Computed values

Experiment gives LiMg2Tl (Fm-3m) a volume of 19.97 Å³/atom (diffraction). With GGA-PBE, we obtain for LiMg2Tl (Fm-3m) a volume of 21.4 Å³/atom.

Calculations on BGa$_2$InN$_4$ (P3m1) with LAK yield a mean electron effective mass of 0.23 m_e.